First-principles data

Crystal & Space group & observed & Method & Result \\
\hline
Eu$_2$ZnGe$_2$OS$_6$ & P-42$_1$m & band gap 2.35 eV (powder, diffuse reflectance) & HSE06+D3 & computed band gap 1.93 eV \\
LiYbW$_2$O$_8$ & P2/c & - & DFT (PBEsol) & net magnetic moment 0.08 μB/atom \\